PBE+U run on NaTi4Co3O12 (Immm) finished: net spin moment = 0.10 μB/atom
GGA-PBEsol run on MnS (R-3m) finished: net spin moment = 0.00 μB/atom
GGA-PBE run on VHfS2Se2, atomically thin sheet, +0.5% biaxial strain in its plane (remark: doubtful) finished: net spin moment = 0.18 μB/atom
WC run on MnCoCuPb (F-43m) finished: net spin moment = 1.11 μB/atom
WC run on TiCrB3 (Cmcm), on the lattice of TiMoB3 finished: net spin moment = 0.23 μB/atom
LDA run on Fe2PtNi9 (P4/mmm), -1% uniaxial strain along [100] finished: net spin moment = 0.95 μB/atom
PW91 run on SrRuO3 (I4/mcm), +1.5% uniaxial strain along [100] finished: net spin moment = 0.36 μB/atom [lab value: unstrained SrRuO3 (orthorhombic perovskite, Pnma): saturation moment per atom = 0.32 μB (single crystal, magnetization)]
r²SCAN run on MnCoSb2As2 (Pm), at 16 GPa finished: net spin moment = 0.31 μB/atom
LDA run on FeSb (P6_3/mmc), spins alternating (0001) planes finished: net spin moment = 0.00 μB/atom
GGA-PBE run on HfVO4 (I-4m2), on the lattice of TiVO4 finished: net spin moment = 0.16 μB/atom
r2SCAN+rVV10 run on SrCaCr2O5 (Pmmm) (remark: not the ground state) finished: net spin moment = 0.58 μB/atom
PBE+U run on Ag3Fe3CrO8 (C2/m) finished: net spin moment = 0.11 μB/atom
GGA-PBE run on ReCrO4 (Immm), +2.25% uniaxial strain along [001] finished: net spin moment = 0.01 μB/atom
GGA-PBE run on RuCo (Cm), -4.5% uniaxial strain along [001] finished: net spin moment = 0.21 μB/atom
GGA-PBEsol run on MnFe2 (Fmmm), +3% shear strain between [001] and [100] finished: net spin moment = 1.71 μB/atom
GGA-PBE run on GdYAs2 (R-3m) finished: net spin moment = 1.74 μB/atom
WC run on PtTaVS6, atomically thin sheet finished: net spin moment = 0.22 μB/atom
LDA run on L10 NiFe, +1% uniaxial strain along [100], other dimensions held finished: net spin moment = 1.63 μB/atom [lab value: unstrained Fe0.5Ni0.5 (alloy, Fm-3m): saturation moment per atom = 1.69 μB (experimental value quoted from Swartzendruber et al.)]
GGA-PBEsol run on D022 Mn3Ga (I4/mmm) finished: net spin moment = 0.40 μB/atom [lab value: saturation moment per atom = 0.26 μB (D022)]
r²SCAN run on Sr3ScCrO6 (R-3c) finished: net spin moment = 0.00 μB/atom
GGA-PBE run on CoFeB2 (Amm2) finished: net spin moment = 0.20 μB/atom
LDA run on MnFe (P4/nmm), +1.5% biaxial strain in the (001) plane, other dimensions held finished: net spin moment = 1.47 μB/atom
SCAN run on hcp Ni finished: net spin moment = 0.72 μB/atom [lab value: Ni (fcc, Fm-3m): saturation moment per atom = 0.6 μB]
LAK run on CrFeCuGa (P4mm), at 16 GPa finished: net spin moment = 0.00 μB/atom
r²SCAN run on PtPdNi2 (C2/m) finished: net spin moment = 0.56 μB/atom
revPBE run on Ti2MnOs (Fm-3m), at 6 GPa finished: net spin moment = 0.10 μB/atom
GGA-PBEsol run on CoSbO4 (I-4m2), -1.6% biaxial strain in the (100) plane (remark: doubtful) finished: net spin moment = 0.17 μB/atom
r²SCAN run on γ′-WCo3 finished: net spin moment = 0.25 μB/atom
GGA-PBE run on hexagonal MnPtGa (P6_3/mmc), spins ferromagnetic finished: net spin moment = 1.22 μB/atom [lab value: MnPtGa (Ni2In type, P63/mmc): saturation moment per atom = 0.8767 μB (powder, 4 K, VSM magnetometry)]
GGA-PBEsol run on HfVSe4 (Cmmm) finished: net spin moment = 0.18 μB/atom
GGA-PBE run on CoMnAs2 (Pmn2_1), at 4 GPa finished: net spin moment = 0.26 μB/atom
LDA run on CrMnCl3Br3 (R3) finished: net spin moment = 0.00 μB/atom